Simulation summary

According to DFT (r2SCAN), Mg3ZnTe4 [P-43m] has a heat of formation of -0.92 eV/atom.
According to DFT (r2SCAN), Hf3Ni4As4 [Immm, orthorhombic] has a heat of formation of -0.72 eV/atom.
At the rev-vdW-DF2 level, Zr3Te2 [I4/mmm] shows a heat of formation of -0.74 eV/atom.
According to DFT (r2SCAN), A15 Mo3Al has a heat of formation of -0.26 eV/atom.
At the HSEsol level, TlTiWO5F [Ima2, orthorhombic] shows a heat of formation of -2.45 eV/atom.
According to DFT (r2SCAN), Ti15WSi16 [Cm, monoclinic] has a heat of formation of -0.75 eV/atom.
At the r2SCAN+rVV10 level, Ag8Cd4Si4Te7Se8S [P1] shows a heat of formation of -0.31 eV/atom.
According to DFT (r2SCAN), Ta2Mn3Ge [P6_3/mmc, hexagonal] has a heat of formation of -0.22 eV/atom.
At the DFT (r2SCAN) level, zinc cyanamide (ZnCN2) [R-3m, rhombohedral] shows a heat of formation of -0.10 eV/atom.
According to r2SCAN+D4, Sb3S2 [C2/m, monoclinic] has a heat of formation of -0.19 eV/atom.
According to DFT (r2SCAN), Sr5PbNb36O96 [C2] has a heat of formation of -2.94 eV/atom.
At the DFT (r2SCAN) level, Mg2ZnN2 [I4/mmm] shows a heat of formation of -0.61 eV/atom.
According to DFT (r2SCAN), yttrium chromite (YCrO3) [Pnma, orthorhombic] has a heat of formation of -3.21 eV/atom.
According to DFT (r2SCAN), Pd3CuGa [Cmmm, orthorhombic] has a heat of formation of -0.40 eV/atom.
At the DFT (r2SCAN) level, CsZnF4 [C2/c, monoclinic] shows a heat of formation of -2.36 eV/atom.
According to DFT (r2SCAN), trigonal dititanium carbide [R-3m, rhombohedral] has a heat of formation of -0.73 eV/atom.
According to r2SCAN+U, calcium metavanadate (CaV2O6) [C2/m, monoclinic] has a heat of formation of -2.69 eV/atom. When it is measured, the formation enthalpy is -2.682 eV/atom (298 K, Kubaschewski's thermochemical tables).
According to DFT (r2SCAN), Sc7V8TcO32 [C2] has a heat of formation of -2.96 eV/atom.
At the DFT (r2SCAN) level, BaTb2O4 [Pnma, orthorhombic] shows a heat of formation of -3.58 eV/atom.
At the DFT (r2SCAN) level, Sc7Hf16VN16 [Fmmm, orthorhombic] (NSP calculation) shows a heat of formation of -1.55 eV/atom.
According to r2SCAN+rVV10, In2Te [P-3m1, trigonal] has a heat of formation of -0.21 eV/atom. When In2Te (orthorhombic, Pnnm) is measured, the formation enthalpy is -79.9 kJ/mol, or -0.276 eV/atom (298 K).
At the rev-vdW-DF2 level, NdRhBr [R-3m, rhombohedral] shows a heat of formation of -1.21 eV/atom.
At the DFT (r2SCAN) level, Zr7O8N4 [P1, triclinic] shows a heat of formation of -3.03 eV/atom.
According to DFT (r2SCAN), LuBi2O4Br [P4/mmm] has a heat of formation of -2.15 eV/atom.
At the DFT (r2SCAN) level, rhombohedral BFO [R3c, rhombohedral] shows a heat of formation of -1.48 eV/atom.
According to DFT (r2SCAN), Ru4ZnP2 [I4/mmm, tetragonal] has a heat of formation of -0.27 eV/atom.
At the DFT (r2SCAN) level, BaIrZn2 [Cmcm, orthorhombic] shows a heat of formation of -0.33 eV/atom.
At the r2SCAN+rVV10 level, Sc4GaTe [Pnma, orthorhombic] shows a heat of formation of -0.75 eV/atom.
At the DFT (r2SCAN) level, Mn9Co8CdAl18 [C2/m, monoclinic] shows a heat of formation of -0.34 eV/atom.
According to hybrid DFT (HSE06), titanium orthosilicate (TiSiO4) [F-43m, cubic] has a heat of formation of -3.04 eV/atom.
At the r2SCAN+rVV10 level, Cd3Ta(H2PO3)8·4H2O [P1, triclinic] shows a heat of formation of -1.43 eV/atom.
According to hybrid DFT (HSE06), SrZnCl4 [I4_1/a, tetragonal] has a heat of formation of -1.99 eV/atom.